Simulation summary

TaVNi in Cmcm, #63 by DFT (r2SCAN) (remark: the magnetic order is undecided) => largest local moment 0.78 μB, saturation magnetisation μ_0M_s 0.32 T, magnitude of the spin polarisation of the Fermi-level density of states 7 %, magnetic energy difference ΔE = E_other − EFM (lowest-energy other order) 2 meV per magnetic atom
GdCr2Si2 in I4/mmm, #139 by DFT (r2SCAN) => largest local moment 7.08 μB, magnitude of the spin polarisation of the Fermi-level density of states 25 %, magnetic energy difference ΔE = E_other − EFM (lowest-energy other order) -229 meV per magnetic atom
VCr6Al in P4/mmm, #123 by DFT (PBE) => largest local moment 1.22 μB, saturation magnetisation μ_0M_s 0.30 T, magnitude of the spin polarisation of the Fermi-level density of states 31 %
LiCoH3 in Pm-3m, #221 by DFT (r2SCAN) => largest local moment 0.89 μB, saturation magnetisation μ_0M_s 0.35 T, magnitude of the spin polarisation of the Fermi-level density of states 100 %
Ca4Mn4ScO11 in P1, #1 by r2SCAN+U => largest local moment 4.21 μB, saturation magnetisation μ_0M_s 0.00 T, magnetic energy difference ΔE = E_other − EFM (lowest-energy other order) -4 meV per magnetic atom
U4Al13 in Im-3m, #229 by DFT (PBE) => largest local moment 2.15 μB, saturation magnetisation μ_0M_s 0.00 T, magnitude of the spin polarisation of the Fermi-level density of states 0.0 %, magnetic energy difference ΔE = E_other − EFM (lowest-energy other order) -114.2 meV per magnetic atom
MnSO4·H2O in C2/c by r2SCAN+U => largest local moment 4.25 μB, saturation magnetisation μ_0M_s 0.00 T, magnetic energy difference ΔE = E_other − EFM (lowest-energy other order) -6 meV per magnetic atom
Ra2GdBiO6 in Fm-3m, #225 by DFT (r2SCAN) (remark: the magnetic order is undecided) => largest local moment 6.83 μB, saturation magnetisation μ_0M_s 0.00 T, magnetic energy difference ΔE = E_other − EFM (lowest-energy other order) 0.0 meV per magnetic atom
CuCl2 in P2_1/c, #14 by r2SCAN+D4 => largest local moment 0.48 μB, saturation magnetisation μ_0M_s 0.00 T, magnetic energy difference ΔE = E_other − EFM (lowest-energy other order) -57.1 meV per magnetic atom; vs expt.: CuCl2 (C2/m): ordered moment 0.5 μB (for Cu, at 2 K, by neutron diffraction, on a powder)
MnFeTe2 in Pccm, #49 by r2SCAN+rVV10 => largest local moment 4.14 μB, saturation magnetisation μ_0M_s 0.00 T, magnetic energy difference ΔE = E_other − EFM (lowest-energy other order) -306.6 meV per magnetic atom
LiNi(PO4)F in P-1, #2 by DFT (r2SCAN) => largest local moment 0.95 μB, saturation magnetisation μ_0M_s 0.00 T, magnetic energy difference ΔE = E_other − EFM (lowest-energy other order) -34 meV per magnetic atom
Sr2GaCrO5 in Ima2 by r2SCAN+U => largest local moment 2.41 μB, saturation magnetisation μ_0M_s 0.00 T, magnetic energy difference ΔE = E_other − EFM (lowest-energy other order) -74 meV per magnetic atom
Tl3MoCl5 in P2_1/m, #11 by r2SCAN+U+rVV10 => largest local moment 2.65 μB, saturation magnetisation μ_0M_s 0.00 T, magnetic energy difference ΔE = E_other − EFM (lowest-energy other order) -106 meV per magnetic atom
LiFeP2O7 in C2, #5 by PBE+U => largest local moment 3.96 μB, saturation magnetisation μ_0M_s 0.00 T, magnetic energy difference ΔE = E_other − EFM (lowest-energy other order) -20 meV per magnetic atom; vs expt.: LiFeP2O7 (P21): ordered moment 4.6 μB (for Fe, at 1.5 K)
GdPdTe in F-43m, #216 by DFT (PBE) => largest local moment 6.84 μB, saturation magnetisation μ_0M_s 0.00 T, magnitude of the spin polarisation of the Fermi-level density of states 0.0 %, magnetic energy difference ΔE = E_other − EFM (lowest-energy other order) -7 meV per magnetic atom
CsMoCl6 in R-3m, #166 by DFT (PBEsol) => largest local moment 0.65 μB, saturation magnetisation μ_0M_s 0.05 T, magnitude of the spin polarisation of the Fermi-level density of states 100 %, magnetic energy difference ΔE = E_other − EFM (lowest-energy other order) 16 meV per magnetic atom
Na5Fe3O8 in P2/m, #10 by r2SCAN+U (remark: the magnetic order is undecided) => largest local moment 4.02 μB, saturation magnetisation μ_0M_s 0.00 T, magnitude of the spin polarisation of the Fermi-level density of states 0.0 %, magnetic energy difference ΔE = E_other − EFM (lowest-energy other order) -1 meV per magnetic atom
Co3Pd in P6_3/mmc, #194 by DFT (r2SCAN) => largest local moment 2.05 μB, saturation magnetisation μ_0M_s 1.46 T, magnitude of the spin polarisation of the Fermi-level density of states 38 %, magnetic energy difference ΔE = E_other − EFM (lowest-energy other order) 95 meV per magnetic atom
Ce4Ni15Al5 in Cmmm, #65 by DFT (r2SCAN) (remark: the magnetic order is undecided) => largest local moment 0.38 μB, saturation magnetisation μ_0M_s 0.03 T, magnitude of the spin polarisation of the Fermi-level density of states 17 %
W2Co3Si in Cmcm, #63 by DFT (r2SCAN) (remark: the magnetic order is undecided) => largest local moment 0.75 μB, saturation magnetisation μ_0M_s 0.00 T, magnitude of the spin polarisation of the Fermi-level density of states 0.0 %, magnetic energy difference ΔE = E_other − EFM (lowest-energy other order) -3 meV per magnetic atom
K3Os2Ta2O13 in I4/mmm, #139 by DFT (r2SCAN) => largest local moment 0.30 μB, saturation magnetisation μ_0M_s 0.00 T, magnitude of the spin polarisation of the Fermi-level density of states 0.0 %, magnetic energy difference ΔE = E_other − EFM (lowest-energy other order) -1 meV per magnetic atom
Mn2TiWO6 in R3, #146 by DFT (r2SCAN) => largest local moment 4.08 μB, saturation magnetisation μ_0M_s 0.85 T, magnitude of the spin polarisation of the Fermi-level density of states 100 %, magnetic energy difference ΔE = E_other − EFM (lowest-energy other order) 19.9 meV per magnetic atom
Y2MnFeO6 in P2_1/c, #14 by r2SCAN+U => largest local moment 3.94 μB, magnetic energy difference ΔE = E_other − EFM (lowest-energy other order) -73 meV per magnetic atom
MnIn2GaO6 in R3m by DFT (r2SCAN) => largest local moment 3.09 μB, saturation magnetisation μ_0M_s 0.00 T, magnetic energy difference ΔE = E_other − EFM (lowest-energy other order) -73.6 meV per magnetic atom